First-principles data

NbMoS₂Se₂ [P-6m2], +3% biaxial strain in the (0001) plane
functional: rev-vdW-DF2
mean atomic volume: 20.7 Å³/atom

BaSrFeBiO₆ [F-43m]
functional: WC
remark: doubtful
density of states within about 0.2 eV of the Fermi energy: 0.151 states/eV per atom
spin polarisation in the vicinity of the Fermi level: -80.29 %

Na2TaNbO6 [R3]
functional: DFT-PBE
lattice parameter a: 5.544 angstrom
length of lattice vector c: 13.82 angstrom
calculated density: 5.628 g cm⁻³
mean nearest-neighbour (NN) spacing: 2.026 angstrom
shortest bond length from O to its first coordination sphere: 1.917 angstrom
distance from O to its farthest first-shell neighbor: 2.092 angstrom

B₂NAs [R3m]
functional: DFT-PBEsol
lowest zone-center optical phonon frequency (negative if imaginary): 221.0 1/cm

intermetallic BiPd [P6₃/mmc]
functional: DFT-PBEsol
density of states within about 0.2 eV of the Fermi energy: 0.489 states/eV per atom
Fermi velocity averaged over the Fermi surface: 8.254 10⁵ m/s

PbZn₅Se₆ (lead zinc selenide) [P3m1]
functional: GLLB-SC
hole effective mass (harmonic mean over directions): 0.516 m0

Cs₂HF [R-3m], +1.2% uniaxial strain along [0001]
functional: DFT (LDA)
remark: doubtful; without LO-TO splitting
highest optical phonon frequency at Γ: 638 1/cm

InScN₂ (indium scandium nitride) [P3m1]
functional: PET-MAD-S 1.6 (machine-learned potential)
remark: without LO-TO splitting
highest optical phonon frequency at Γ: 555 1/cm

ZrSnS3Se [P3m1]
functional: DFT (LDA)
calculated band gap: 0.00 eV

cuprostibite (Cu₂Sb), -0.5% uniaxial strain along [110]
functional: DFT-r2SCAN
lattice parameter a: 3.995 angstrom
length of lattice vector c: 6.062 angstrom
calculated density: 8.540 g cm⁻³
mean nearest-neighbour (NN) spacing: 2.592 angstrom
shortest bond length from Cu to its first coordination sphere: 2.566 angstrom
distance from Cu to its farthest first-shell neighbor: 2.842 angstrom
experimental value: unstrained Cu2Sb (C38 (Cu2Sb type), P4/nmm): a = 4.001, c = 6.104 Å; unstrained Cu2Sb (P4/nmm): density 8.339 g/cm³

L12 FePt3 [Pm-3m]
functional: PET-OMat-S (machine-learned potential)
remark: not the ground state
mean atomic volume: 14.9 Å³/atom
experimental value: volume 14.42 Å³/atom (diffraction)

WMo₂ReS₈ (tungsten molybdenum rhenium sulfide) [P3m1], -0.5% biaxial strain in the (0001) plane
functional: DFT-PBE
total magnetic moment per atom: 0.00 μB per atom

MnPbCl₆ (manganese lead chloride) [R3]
functional: DFT (LDA)
remark: doubtful: it includes the strain energy of another functional's geometry
formation energy per atom: -1.11 eV atom⁻¹

MnP-type NiGe, +2% uniaxial strain along [010], other dimensions held
functional: DFT-PBE
mean nearest-neighbour (NN) spacing: 2.365 angstrom
shortest bond length from Ni to its first coordination sphere: 2.365 angstrom
distance from Ni to its farthest first-shell neighbor: 2.859 angstrom

Nd₂Co₃Ge₅ (neodymium cobalt germanide) [Ibam]
functional: DFT-PBE
formation energy per atom: -0.58 eV atom⁻¹

LiAgO (lithium silver oxide) [P-42m]
functional: DFT-PBE
calculated smallest valence-to-conduction band gap at the same k-point: 0.849 eV